Nb1 O5 Ta1 (P21/m, monoclinic), neutral Ta vacancy, 28 atoms/cell; r2SCAN; net spin magnetization integrated over the cell 5 Bohr magnetons; maximum local spin moment 0.934 Bohr magnetons
Mo1 P3 Ta1 W1 (Amm2, orthorhombic), neutral P vacancy (next to 2 Mo and 4 Ta), 30-atom supercell, referenced to the pure elements; vdW-DF-cx (remark: doubtful: it includes the strain energy of another functional's geometry); E_form 3.53 eV
Cs1 Hg2 (Fd-3m, cubic), Sn substitutional on Hg, 25% Sn-doped; r2SCAN; a-axis lattice constant 9.479 Å; ⟨d⟩ from the doped site to its 6 NNs 3.208 Å; relative change in mean atomic volume -2.827 %
N2 W1 Zr1(11-20) slab (P-6m2, hexagonal), 5.5 Å thin film; PBEsol; E_vac − E_F 3.20 eV
scandium chloride (R-3, rhombohedral), neutral Sc vacancy, +1.5% biaxial strain in the (0001) plane, 32-atom supercell; HSE06; computed maximum bandgap in the neighbourhood of the Fermi energy 2.672 eV; computed electronic gap between occupied and empty levels 2.487 eV; net spin magnetization integrated over the cell 3 Bohr magnetons; maximum local spin moment 0.401 Bohr magnetons
AlGaB2P4 (P3m1), neutral Al-on-B antisite (site 1 of 2), 32-atom cell, from the pure elements; PBEsol; E_form -0.57 eV
w-indium nitride; PET-OMat-S (machine-learned potential); cell volume per atom 16.1 Å³/atom [lab value: volume = 15.39 Å³/atom (diffraction)]
zinc-blende gallium phosphide(110) slab, 13.5 Å thin film; rSCAN; ionisation energy 5.64 eV [lab value: ionisation energy = 6.01 eV ((110) face)]
polar orthorhombic zirconia(010) slab, 15.2 Å thin film; PBEsol; computed minimum direct band gap 3.473 eV [lab value: bulk ZrO2 (monoclinic, P21/c): smallest direct gap = 5.3 eV (electron energy loss spectroscopy)]
Ge1 Sb4 Sn1 Te8 (C2/m, monoclinic); LAK (remark: doubtful: the gap is so narrow that the bands may be crossed or inverted); computed minimum direct band gap 0.098 eV
Al2 Ga2 P1 Sb3 (Amm2, orthorhombic), neutral Li interstitial defect, 32-atom supercell, referenced to the pure elements; LDA (remark: doubtful: it includes the strain energy of another functional's geometry); E_form -0.27 eV
Bi2 Mg1 Sn1(11-20) slab (R3m, rhombohedral), 4.8 Å thin film; SevenNet-l3i5 (machine-learned potential); surface energy γ 0.26 J m-2
PtCdPb, (110) film, about 9 Å thick; PBEsol; E_vac − E_F 4.27 eV
Mo5 Ta1(010) slab (Cmmm, orthorhombic), 6.7 Å thin film; PBE (remark: doubtful); electronic DOS in a window of about ±0.2 eV centered on the Fermi energy 1.113 states/eV per atom
Al1 Ga1 In1 Sb3 (P1, triclinic), neutral Ga-on-In antisite (site 2 of 2), 24-atom supercell, referenced to the pure elements; PBEsol; E_form -0.09 eV
Au7 Rb4 Sn2 (R-3m, rhombohedral), Cs substitutional on Rb (17-fold site), 1/8 substitution; PBE; a-axis lattice constant 6.972 Å; lattice constant c 29.55 Å; ⟨d⟩ from the doped site to its 17 NNs 3.955 Å; relative change in mean atomic volume 0.480 %
B4 Fe1 Ni2 Os1 (Pm, monoclinic); PBE; average distance from Fe to its 7 nearest neighbors 2.139 Å; average distance from Ni to its 7 nearest neighbors 2.194 Å
tantalum diboride, (11-20) thin film, thickness ≈ 9 Å; r2SCAN; electronic DOS in a window of about ±0.2 eV centered on the Fermi energy 0.263 states/eV per atom
InGaS2 (R3m), sheet, 1 layer; PBE+D3 (remark: doubtful: it includes the strain energy of another functional's geometry); ΔH_f -0.59 eV/atom
HfTiSiGe (Pm), As substituting for Ge (9-fold site), 25% As; PBEsol; electronic DOS in a window of about ±0.4 eV centered on the Fermi energy 0.387 states/eV per atom
ZrSnS2Se2 (P3m1), neutral Zr-on-Sn antisite, 24-atom cell; PBE+D3(BJ); average outward displacement of the defect's nearest neighbors -0.024 Å; maximum change in position of a host atom 0.127 Å
N6 Nb1 Ta5 (P-62m, hexagonal); MACE-MPA-0 (machine-learned potential); cell volume per atom 11.2 Å³/atom
Li1 Pd2 Sn1(110) slab (Fm-3m, cubic), 8.9 Å thin film; r2SCAN; electronic DOS in a window of about ±0.2 eV centered on the Fermi energy 0.377 states/eV per atom
CsI3 (Pnma), (001) surface, 5.2 Å film; PW91; CBM depth below vacuum 4.12 eV